formula & symmetry & system & method & remark & result & observed \\
\hline
SnAl$_{2}$GeP$_{4}$ & Amm2, #38 & Amm2-ordered, unlike-pair fraction 100% & HSE06 & - & calculated band-gap energy 0.00 eV & - \\
PdIn$_{2}$Br$_{4}$Cl$_{2}$ & I4/mmm, #139 & under uniaxial strain of -1.5% in the [001] direction, other dimensions fixed & r2SCAN-L & - & E(ε) − E(0) 1.113 meV per atom; longitudinal stress in uniaxial tension (+) or compression (−) -0.462 GPa & - \\
Mg$_{7}$In & P$\bar{6}$m2, #187 & - & LAK & - & formation energy from the elements -0.03 eV atom⁻¹ & - \\
CoHgF2 & R-3m & spins up-up-down-down & vdW-DF2 & - & D(E) averaged from about 0.4 eV below to about 0.4 eV above E$_{F}$ 0.758 states/eV per atom; highest spin magnetic moment among all atomic sites 2.447 μB; energy relative to the state initialized with parallel spins 94.42 meV per Co atom & - \\
CuAu-type CuGaS$_{2}$ & - & - & WC & - & electron band mass 0.13 m0 & CuGaS2 (I-42d): electron mass = 0.13 m_e (phase-shift-difference) \\
Sr$_{2}$W$_{2}$N$_{5}$ & C2/m, #12 & - & PET-OMAD-S (machine-learned potential) & - & lowest zone-center optical phonon frequency (negative if imaginary) -58.93 cm⁻¹ & - \\
Sn$_{3}$S$_{4}$Se$_{2}$ & - & ultrathin sheet, both in-plane lattice constants changed by +3% & PBEsol & - & electron affinity χ 5.36 eV & - \\
GaIn$_{3}$AlN$_{5}$ & Imm2, #44 & - & PBEsol & - & electron band mass 0.06 m0 & - \\
Ti$_{2}$S & P6$_{3}$/mmc, #194 & - & HSE06 & - & cell volume per atom 15.7 Å3/atom & Ti2S (Pnnm): volume = 14.72 Å³/atom (diffraction) \\
La$_{4}$SeS$_{3}$O$_{4}$ & Cm, #8 & at a pressure of 2 GPa & HSE06@PBE & - & calculated band-gap energy 2.12 eV & - \\
Rb$_{2}$Sc$_{2}$Sb$_{2}$S & I4/mmm, #139 & lattice fixed to that of Rb$_{2}$Sc$_{2}$Bi$_{2}$S & LAK & - & D(E) averaged from about 0.2 eV below to about 0.2 eV above E$_{F}$ 0.177 states/eV per atom & - \\
D03 Fe$_{3}$Al & - & - & TM & - & net magnetic moment μ 1.50 Bohr magnetons per atom & saturation moment per atom = 1.3 μB \\
Fe$_{5}$Ni$_{6}$Ge & Immm, #71 & - & r2SCAN & - & formation energy from the elements -0.12 eV atom⁻¹ & - \\
Gd$_{4}$BiSbS$_{4}$ & P4/mmm, #123 & - & r2SCAN & - & D(E) averaged from about 0.2 eV below to about 0.2 eV above E$_{F}$ 0.577 states/eV per atom; degree of spin polarisation around E$_{F}$ 6.71 %; highest spin magnetic moment among all atomic sites 7.004 μB & - \\
MgZrNi & P$\bar{6}$2m, #189 & - & SevenNet-l3i5 (machine-learned potential) & doubtful: it relaxed to a cell whose proportions differ from the given one's by over 8% & stiffness matrix element C44 47.08 GPa; ν$_{VRH}$ 0.410; aggregate compressional wave velocity V$_{P}$ 4.962 km s⁻¹; speed of sound (shear waves, polycrystal) 1.938 km s⁻¹; θ$_{D}$ from the mean sound velocity 253.1 K & - \\
HfPt$_{2}$Se$_{6}$ & C2/m, #12 & - & r2SCAN & - & orientationally averaged effective hole mass (harmonic average) 0.688 m0 & - \\
Y$_{3}$La$_{3}$Ta$_{2}$O$_{14}$ & C2, #5 & - & MACE-MPA-0 (machine-learned potential) & - & lowest zone-center optical phonon frequency (negative if imaginary) 75.99 cm⁻¹ & - \\
Y2Ni3RhB4C2 & C222 & - & MACE-MPA-0 (machine-learned potential) & - & incompressibility 172 GPa & - \\
YLuCu2Te4 & P2/m & - & r2SCAN & - & strong-absorption onset (α = 10 μm⁻¹) 1.771 eV; reflectance (589 nm) 40.09 %; index of refraction n for 589 nm light 4.034; optical extinction coefficient at a wavelength of 589 nm 1.263; index of refraction n for 193 nm light 1.840; optical extinction coefficient at a wavelength of 193 nm 1.972 & - \\
α-tetrathiafulvalene (C$_{6}$H$_{4}$S$_{4}$) & - & +0.5% isotropic strain within the (001) plane & r2SCAN+D3(BJ) & doubtful & electron band mass 1.35 m0 & - \\
tetragonal SrSnO$_{3}$ & - & under uniaxial strain of -3.6% in the [110] direction, other dimensions fixed & HSE06 & - & ⟨d$_{NN}$⟩ 2.128 angstrom; distance from oxygen to the closest atom in its first coordination shell 1.991 angstrom; maximum distance from O to its first-shell neighbors 2.054 angstrom & - \\
Kr & Im$\bar{3}$m, #229 & at a pressure of 2 GPa & rVV10 & - & cell volume per atom 35.2 Å3/atom & - \\
W3Mo4 & Fmm2 & - & r2SCAN & - & formation energy from the elements 0.00 eV atom⁻¹ & - \\
AgNaMnTe$_{2}$ & F222, #22 & - & PBEsol & - & formation energy from the elements -0.31 eV atom⁻¹ & - \\
TaMnSe5 & P21/m & +0.75% uniaxial strain along [010] & r2SCAN+rVV10 & not the ground state & D(E) averaged from about 0.4 eV below to about 0.4 eV above E$_{F}$ 0.278 states/eV per atom; degree of spin polarisation around E$_{F}$ 66.55 %; highest spin magnetic moment among all atomic sites 3.804 μB & - \\
GeSiC & I-4m2 & - & vdW-DF-C09 & - & D(E) averaged from about 0.2 eV below to about 0.2 eV above E$_{F}$ 0.147 states/eV per atom & - \\
Ag$_{2}$In$_{2}$GaSn$_{3}$ & C222, #21 & +1% isotropic strain within the (100) plane & r2SCAN & doubtful: the k-mesh, or the interpolation on it, may be too coarse & (100) out-of-plane strain -1.128 % & - \\
Pt$_{3}$Ni$_{3}$Cd$_{2}$ & Pmmm, #47 & ISPIN = 1 & HSE06 & - & calculated band-gap energy 0.00 eV & - \\
WTiSSe3 & C2/m & at 2 GPa & r2SCAN+D3(BJ) & - & calculated band-gap energy 0.00 eV & - \\
Ba$_{4}$Ni & Fdd2, #43 & +1% isotropic strain within the (001) plane & r2SCAN & - & D(E) averaged from about 0.2 eV below to about 0.2 eV above E$_{F}$ 0.820 states/eV per atom; E(ε) − E(0) 0.425 meV per atom; mean in-plane stress σ$_{∥}$ (positive = tensile) 0.193 GPa & - \\
KScRu$_{2}$O$_{6}$ & P4/mmm, #123 & - & PBEsol & - & formation energy from the elements -1.58 eV atom⁻¹ & - \\
Ba$_{4}$As$_{2}$O & I4mm, #107 & - & MACE-MPA-0 (machine-learned potential) & - & formation energy from the elements -1.53 eV atom⁻¹ & - \\